DFT results

| Crystal | Space group | Case | Functional | Remark | Result | measured |
|---|---|---|---|---|---|---|
| YFeSi$_2$ | C2/m | - | r2SCAN | - | lattice constant a 6.722 Å; lattice constant b 3.873 Å; lattice constant c 5.460 Å; density 5.144 g/cm³; mean distance to the nearest neighbour 2.470 Å; mean distance from Y to its 20 nearest neighbours 3.357 Å | - |
| TaNb$_2$N$_3$ | R32 | - | PET-OMAD-S (machine-learned potential) | without LO-TO splitting | top optical phonon 546 cm-1 | - |
| La$_3$YAg$_4$Te$_8$ | P1 | - | HSE06 | - | density 6.274 g/cm³; mean distance to the nearest neighbour 2.942 Å; lattice constant a 4.790 Å; lattice constant b 7.229 Å; lattice constant c 14.96 Å; mean distance from Y to its 9 nearest neighbours 3.338 Å | - |
| ScSeF | P63/mmc | on the lattice of YSeF | HSE06 | - | theoretical band gap 2.17 eV | - |
| ordered CdSe$_{0.625}$Te$_{0.375}$ | P3m1 | - | HSE06 | - | theoretical band gap 0.94 eV | - |
| TiPdPtGa | F-43m | - | MACE-MPA-0 (machine-learned potential) | doubtful: the cell is unstable against strain in DFT | elastic constant C11 133.5 GPa; elastic constant C12 175.9 GPa; elastic constant C44 47.29 GPa | - |
| CdZn3S4 | Amm2 | - | HISS | - | theoretical smallest direct gap 3.480 eV | Cd0.25Zn0.75S (alloy, P63mc): band gap 3.2 eV (film, optical absorption) |
| Nb$_2$W$_3$C$_2$N$_3$ | P$\bar{6}$m2 | - | r2SCAN | - | theoretical band gap 0.00 eV | - |
| Au$_3$NbSe$_4$ | P$\bar{4}$3m | - | LDA | - | volume 26.6 Å³/atom | - |
| CaIrRh | Imma | - | HSE06 | - | density of states within about 0.2 eV of the Fermi level 0.524 states/eV per atom; shear modulus (Hill average) 70.98 GPa; Young's modulus (Hill average) 185.2 GPa; Poisson's ratio (Hill average) 0.305; longitudinal speed of sound in a polycrystal 4.894 km/s; transverse speed of sound in a polycrystal 2.594 km/s | - |
| Ag | Fm$\bar{3}$m | +1.5% isotropic strain within the (110) plane | r2SCAN | - | electron-phonon coupling constant λ 0.153; electrons' mean free path at 300 K 45.88 nm | unstrained Ag (Fm-3m): electron–phonon coupling constant 0.13 (recommended thermodynamic lambda) |
| CdZn$_2$S$_3$ | I$\bar{4}$m2 | -1.5% isotropic strain within the (001) plane | r2SCAN | - | lattice constant a 3.843 Å; lattice constant c 17.16 Å; density 4.448 g/cm³; mean distance to the nearest neighbour 2.366 Å; shortest distance from Zn to its first shell of neighbours 2.334 Å; longest distance from Zn to its first shell of neighbours 2.338 Å | - |
| MgCu2VTe4 | I-42m | on the lattice of MgCu2SnTe4 | r2SCAN | - | density of states within about 0.2 eV of the Fermi level 0.567 states/eV per atom; spin polarisation near the Fermi level 65.61 %; largest spin moment on one atom 1.906 μB | - |
| Cr3PtN | Pm-3m | - | PBEsol | - | density of states within about 0.4 eV of the Fermi level 1.246 states/eV per atom; highest zone-centre vibration of the computed cell 682.2 cm⁻¹ | - |
| CsKNa$_2$Te$_2$ | P4mm | -1.2% isotropic strain within the (110) plane | HSE06 | - | lowest optical phonon at the zone centre (negative if imaginary) 49.57 cm⁻¹ | - |
| Zn3InGaS6 | R3m | - | PBEsol | - | volume 20.1 Å³/atom | - |
| MgHgSe2 | P3m1 | - | SOGGA11 | - | volume 30.1 Å³/atom | - |
| NaLi2AcP2 | P-3m1 | -4.5% biaxial strain in the (0001) plane | r2SCAN | - | lattice constant a 4.208 Å; lattice constant c 7.443 Å; density 4.739 g/cm³; mean distance to the nearest neighbour 2.643 Å; shortest distance from P to its first shell of neighbours 2.516 Å; longest distance from P to its first shell of neighbours 3.118 Å | - |
| CdHfO$_3$ | Cmcm | - | PBEsol | - | volume 12.1 Å³/atom | - |
| ScAgGa | Amm2 | - | r²SCAN+rVV10 | - | volume 18.2 Å³/atom | - |
| MgSSe4TeZn5 | Cm, No. 8 | - | r²SCAN+D3(BJ) | doubtful: it includes the strain energy of another functional's geometry | energy of mixing from MgZn5S2Se4 and MgZn5Te2Se4 in the Cm structure 20.04 meV/atom | - |
| TaC | Cmcm | - | r2SCAN | - | density of states within about 0.2 eV of the Fermi level 0.253 states/eV per atom; mean Fermi velocity 7.642 10⁵ m/s; Drude plasma energy (mean over directions) 5.683 eV; resistivity times mean free path, ρλ (mean over directions) 12.11 10⁻¹⁶ Ω m² | TaC (Fm-3m): plasma energy 7.9 eV (fit to optical phase data) |
| In$_2$Ga$_2$AlN$_5$ | Imm2 | - | PBEsol | doubtful | static permittivity 11.9 | - |
| AgCuGa$_4$ | P4/mmm | - | MACE-MPA-0 (machine-learned potential) | - | bulk modulus 61 GPa | - |